Calculated properties

## InGaSb2 (P-4m2)
r2SCAN+D3(BJ)+SOC results
volume: 31.5 Å³ per atom

## Sc2O2Se (P-3m1)
LC-ωPBE results
lowest optical phonon at the zone centre (negative if imaginary): 154.7 cm⁻¹

## NiAs-type SnCu (P6_3/mmc)
r2SCAN meta-GGA results
lattice constant a: 4.143 Å
lattice constant c: 5.004 Å
density: 8.135 g/cm³
mean distance to the nearest neighbour: 2.601 Å
experiment: a = 4.198, c = 5.096 Å (NiAs type)

## barium hexafluoropalladate (Fm-3m)
HSE06 hybrid DFT results
volume: 22.2 Å³ per atom

## ScZrSnC (P-3m1)
PET-OMat-S (machine-learned potential) results
formation energy: -0.78 eV per atom

## Hf2VC (P6_3/mmc)
PBEsol+SOC results
magnetic moment: 0.29 μB per atom

## CaMg2PAs (P3m1)
r2SCAN meta-GGA results
remark: without LO-TO splitting
highest zone-center phonon: 312 cm⁻¹

## Zr3PtAl3Ge2 (P-62m)
AM05 results
formation energy: -0.80 eV per atom

## YNiHgGe2 (I-4m2)
r2SCAN meta-GGA results
density: 8.816 g/cm³
mean distance to the nearest neighbour: 2.625 Å
lattice constant a: 4.138 Å
lattice constant c: 10.86 Å
mean distance from the Ge site to its 5 nearest neighbours: 2.530 Å

## ZrZnCu (P-6m2), on the lattice of ZrAuCu
MS-PBEl results
density of states within about 0.2 eV of the Fermi level: 0.647 states/eV per atom
mean Fermi velocity: 4.323 10⁵ m/s

## Mn3N (P6_322)
DFT (PBEsol) results
remark: not the ground state
density of states within about 0.2 eV of the Fermi level: 1.260 states/eV per atom
spin polarisation near the Fermi level: 17.88 %
largest spin moment on one atom: 0.774 μB

## LiFeF6 (R-3)
PBEsol0 results
volume: 11.6 Å³ per atom

## VP2 (C2/m), -0.8% uniaxial strain along [001]
r2SCAN meta-GGA results
lowest optical phonon at the zone centre (negative if imaginary): 222.9 cm⁻¹

## Hg2SbPO4I2 (Pm)
r2SCAN+rVV10 results
electron effective mass: 0.96 electron masses

## ScZrCoZn (P4mm)
WC results
magnetic moment: 0.14 μB per atom

## NiO2 (P63mc), +1.5% biaxial strain in the (0001) plane
HSE06+D3 results
volume: 10.2 Å³ per atom

## Sc4AlN5 (I4/m)
DFT-LDA results
remark: doubtful: it includes the strain energy of another functional's geometry
formation energy: -2.12 eV per atom

## Cs2Al2P2S (C2/m), under biaxial strain of +1% in the (001) plane
PBEsol+D3(BJ) results
computed smallest direct gap: 1.935 eV

## BaSr3Ni4Si4 (I4mm), under biaxial strain of +2.25% in the (100) plane
HSE06 hybrid DFT results
computed band gap: 0.00 eV

## Cd6S3Se2Te (P3m1)
r2SCAN+rVV10 results
electron effective mass: 0.11 electron masses

## GeSi4C5 (R3m)
DFT (PBEsol) results
birefringence (extraordinary less ordinary index): 0.010

## GeBi2SeTe3 (R3m)
DFT-LDA results
bulk modulus: 44 GPa

## Li3AgBr4 (I-42m)
DFT-LDA results
electron effective mass: 0.35 electron masses

## LaAlSeS (Pm)
HSE06 hybrid DFT results
formation energy: -1.56 eV per atom

## Pt5Au (Cmmm)
r2SCAN meta-GGA results
density: 20.76 g/cm³
mean distance to the nearest neighbour: 2.781 Å
lattice constant a: 3.994 Å
lattice constant b: 11.89 Å
lattice constant c: 3.948 Å
mean distance from the Au site to its 12 nearest neighbours: 2.813 Å

## HfPd3 (Pm-3m)
DFT (PBEsol) results
volume: 15.5 Å³ per atom
experiment: HfPd3 (P63/mmc): volume 15.57 Å³/atom (diffraction)

## Ni2PtSe6 (R-3)
r2SCAN+rVV10 results
density of states within about 0.4 eV of the Fermi level: 0.396 states/eV per atom
energy of mixing from NiSe2 and PtSe2 in the P-3m1 structure: 8.610 meV/atom

## MgZnCd2Te4 (Cm)
GW (G₀W₀@r2SCAN) results
computed band gap: 2.24 eV

## Au2HgSiSSe3 (Cm)
HSE06 hybrid DFT results
volume: 26.3 Å³ per atom

## Cs2SiGeH6 (Pm), at the lattice parameters of Rb2SiGeH6
HSE06 hybrid DFT results
computed band gap: 2.65 eV

## In2BiPO8 (Immm)
MACE-MPA-0+D3(BJ) (machine-learned potential) results
volume: 12.0 Å³ per atom

## BiAlO3 (R-3)
HSE06+D3(BJ) results
volume: 13.6 Å³ per atom